Mn₂Ni (space group I4/mmm) was studied in r2SCAN, where its rms electron velocity at the Fermi level equals 3.93 10⁵ m/s, its ωp (E ∥ a) equals 4.57 eV, its intraband plasma frequency for b-axis polarisation equals 4.57 eV and its c-axis plasma frequency equals 5.21 eV.
ThCr2Si2-type SrPd₂Sb₂ (116) was studied in r²SCAN+rVV10, where its surface formation energy equals 0.81 J m-2.
Within HSE06, BaAs₂ (space group Pc) is found to have a calculated minimum direct band gap of 0.93 eV.
TlCdBr3 (space group Pnma) was studied in r2SCAN, where its magnetic moment per atom equals 0.00 μB/atom.
Within r2SCAN, SrAu₂Ga₂ (space group P4/nmm) is found to have a crystal density of 9.65 g/cm^3, an energy relative to competing phases of -21 meV atom⁻¹, a cohesive energy Ec of 3.50 eV per atom and a density of states at the Fermi energy of 0.41 per eV per atom.
Within r2SCAN, orthorhombic MgSiN₂ (space group Pna2₁) is found to have a magnetic moment per atom of 0.00 μB/atom.
The F interstitial in HfTiC₂ (space group R3̄m) was studied in r2SCAN (remark: with one C atom pushed out of its site), where its volume change on inserting one F atom equals 9.8 Å^3.
YGa₃N₄ (space group Cm) was studied in a fit to the RPA's screening (on r²SCAN's bands), where its range-separation parameter equals 1.38 Å⁻¹.
Within HSE06, LuBiS₃ (space group R3c) is found to have a calculated minimum direct band gap of 2.66 eV and a calculated E_gap with SO coupling of 1.57 eV.
Within HSE06, Ho₆WO₁₂ (space group R3̄) (remark: 4f levels left out) is found to have a calculated E_gap of 4.44 eV.
Experimentally, GaAlO3 (alloy, R-3c) has a band gap of 6.45 eV (film, XPS energy-loss onset). GaAlO3 (space group R32) was studied in HSE06, where its calculated minimum direct band gap equals 6.21 eV, its calculated E_gap with SO coupling equals 6.05 eV, its crystal density equals 5.31 g/cm^3 and its energy relative to competing phases equals 26 meV atom⁻¹.
GeSbTe₃ (space group R3̄) was studied in r2SCAN, where its ε∞ (r2SCAN) equals 18.31.
Within BEEF-vdW, on RPBE's structures, Zr₆GaC₄ (001) (space group Cmcm) is found to have a H adsorption energy (BEEF-vdW) of -1.24 eV.
CuHg₂Te₃ (010) (space group Imm2) was studied in r2SCAN, where its DFT-r2SCAN adsorption energy of atomic hydrogen equals 0.03 eV, its CH₃ adsorption energy (r2SCAN) equals 0.60 eV and its atomic hydrogen adsorption energy minus CH₃ adsorption energy from the r²SCAN meta-GGA equals -0.56 eV.
Within r2SCAN, ZrTa₃N₆ (101̄) (space group P2₁/m) is found to have a surface formation energy of 1.49 J m-2.
MgGa₂GeN₄ (space group I4̄2m) was studied in r2SCAN, where its average volume per atom equals 11.5 Å^3/atom.